DFT results

Calculations on Al2Se5 in C2/m, No. 12 with an independent-particle absorption spectrum (r2SCAN, shifted to HSE06's gap) yield a computed height of the onset of absorption above the band gap of 0.48 eV, a birefringence at 589 nm of 1.709 and a refractive index at 589 nm of 3.49.
With the Bethe-Salpeter equation (on r2SCAN's bands), we obtain for Ba8Zr3Sb4O24 in I4/mmm, No. 139 a binding energy of the lowest singlet exciton by the Bethe-Salpeter equation of 0.375 eV, a total oscillator strength of the first bright exciton of 0.20 per nm³ and a best-polarised oscillator strength of the first bright exciton of 0.3 per nm³.
With r2SCAN meta-GGA, we obtain for Cu23Ag17 in P1, No. 1 a shear modulus of 30 GPa and a Young's modulus of 83 GPa.
With HSE06 hybrid DFT, we obtain for AlSiCN in Pmn2_1, No. 31 (temperature: 300, grain: 20) a lattice thermal conductivity along c at 300 K by the Boltzmann equation in HSE06 of 241.73 W/(m K).
Calculations on Li2Zr12O25 in P1, No. 1 with HSE06 hybrid DFT yield an energy of formation of -3.39 eV/atom.
Calculations on Bi2SeS2 in R-3m, No. 166 with r2SCAN+rVV10 yield a volume of 27.1 Å³/atom.
Calculations on kagome-staircase nickel orthovanadate with r2SCAN+U+rVV10 (remark: the magnetic order is undecided) yield a largest atomic moment of 1.68 μB, a magnetisation of 0.17 T and a lead of parallel spins over the best other order of 0.0 meV per magnetic atom. In experiments on it, the ordered moment is 2.4 μB (single crystal, for Ni, 0.1 K, single-crystal neutron diffraction).
Calculations on chalcopyrite ZnGeP2 in I-42d with r2SCAN, from the elastic constants yield a longitudinal sound speed of a polycrystal of 6.16 km/s, a shear sound speed of a polycrystal of 3.64 km/s and a Debye temperature from the elastic constants of 440 K. Measurements on ZnGeP2 (I-42d) find a Debye temperature of 428 K (low-temperature limit, T to 0 K).